1. Sc6O5N (C2/m): r²SCAN density 4.55 g/cm³, energy above competing phases 46 meV/atom, cohesive energy 6.62 eV/atom, states at Fermi level 0.33 per eV per atom
2. NaHoF4 (P4/nbm): r²SCAN0 static dielectric constant 8.1
3. Zr10Al9C16 (P6_3/mmc, hexagonal): r²SCAN volume 12.2 Å³ per atom
4. MgPt2Al4 (R-3m, rhombohedral): PBEsol volume 15.9 Å³ per atom
5. chalcopyrite magnesium silicon phosphide: r²SCAN formation energy -0.53 eV per atom
6. gallium(III) nitride (P4_2/mnm, tetragonal): r²SCAN volume 11.9 Å³ per atom [expt.: GaN (P63mc): volume 11.52 Å³/atom (diffraction)]
7. Na2In2Bi2Sb5As (P21/m): r²SCAN formation energy -0.24 eV per atom
8. TlSn2Br5 (I4/mcm, tetragonal), (114) face: r²SCAN+rVV10 surface energy 0.22 J/m²
9. Y8Rh7 (Pm-3m): r²SCAN formation energy -0.81 eV per atom
10. indium bismuthide (P-6m2, hexagonal), (21-31) face: PBEsol (remark: perhaps lowered by a distortion) surface energy 0.31 J/m²
11. niobium digermanide (Fddd, orthorhombic), (100) face: r²SCAN work function 4.55 eV
12. MgRhIn4 (Pmma, orthorhombic): r²SCAN density 7.36 g/cm³, energy above competing phases 25 meV/atom, cohesive energy 3.07 eV/atom, states at Fermi level 0.31 per eV per atom
13. In6Se3S4 (R3, rhombohedral): r²SCAN with the coupling to phonons Sommerfeld coefficient γ in r2SCAN 17.47 mJ/(mol K²)
14. Mg2SeS (R-3m, rhombohedral): r²SCAN+rVV10 volume 18.9 Å³ per atom
15. VCr3Si (R3m, rhombohedral): HSE06 calculated band gap 1.04 eV
16. Pd3Cu12Si4 (I-43d): r²SCAN, from the Fermi surface mean plasma frequency 2.50 eV
17. ZnInSbTe (Cc, monoclinic), start: r²SCAN, carriers: electrons: G0W0@r²SCAN, with spin-orbit coupling where it matters, at 300 K density-of-states mass of the electrons by G0W0 0.07 mₑ
18. Rb3ReO5 (P-1, triclinic), gap: HSE06, wavelength: 589, thickness: 500: r²SCAN with independent particles and HSE06's gap, at 589 nm refractive index at 589 nm, if that lies below the direct gap 1.79, birefringence at 589 nm, if that lies below the direct gap 0.094
19. HfTiO4 (I41/a): r²SCAN density 7.60 g/cm³, energy above competing phases 19 meV/atom, cohesive energy 7.29 eV/atom [expt.: HfTiO4 (Pbcn): density 7.21 g/cm³]
20. Cu2TiTe3 (Imm2, orthorhombic), temperature: 600, bands: hse06, carriers: holes, doping: 19: strained cells' stresses (r²SCAN+rVV10) longitudinal modulus, as AMSET was given it 58 GPa
21. ScPSe4 (C2/m, monoclinic): G0W0 with spin-orbit coupling calculated band gap 2.30 eV
22. LiHf4Te8 (C2/m, monoclinic): r²SCAN+rVV10 contrast of the reflectance between polarisations at 555 nm 16 points
23. ScMn3Co4Sb4 (P-43m, cubic), double counting: fixed, bands: r2scan, kelvin: 600, wavelength: 5000: r²SCAN+DMFT at 600 K with no U on the anions and a fixed double counting paramagnet's gap in DMFT's optics 0.0 eV, reflectance at 5000 nm by DMFT 73 %, absorption coefficient at 5000 nm by DMFT 15.8 per μm, weight of the conductivity under 0.5 eV by DMFT, as a share of the bands' 66 %, solar absorptance of a flat surface by DMFT 47 %, daylight transmittance of a metal's 10 nm film by DMFT 31 %
24. TiB12 (Fm-3m, cubic): r²SCAN shear modulus 193 GPa, Young's modulus 453 GPa
25. Cs5NiO4 (Pbca, orthorhombic): r²SCAN+U (remark: the magnetic order is undecided) largest atomic moment 1.85 μB, magnetisation 0.13 T, lead of parallel spins over the best other order 0.0 meV per magnetic atom
26. GaTeBr (Cmc21): HSE06+D3 net magnetic moment 0.00 μB per atom
27. ThAu2Sn (Fm-3m, cubic): r²SCAN net magnetic moment 0.00 μB per atom
28. ScAlN2 (Pna21): r²SCAN, for one domain at 0 K size of the longitudinal piezoelectric coefficient d along c 46.3 pC/N
29. Zn2Pt3O8 (P4_332, cubic): r²SCAN net magnetic moment 0.00 μB per atom
30. bismuth copper oxytelluride (P4/nmm, tetragonal): r²SCAN calculated band gap 0.00 eV [expt.: optical gap 0.4 eV (optical absorption)]
31. Cs12Cu5V6O24 (C2/m): r²SCAN+U formation energy -2.06 eV per atom
32. ZrPtPb (F-43m, cubic), temperature: 900, bands: hse06, carriers: holes, doping: 19: perturbation theory (r²SCAN) electronic permittivity, as AMSET was given it 18.3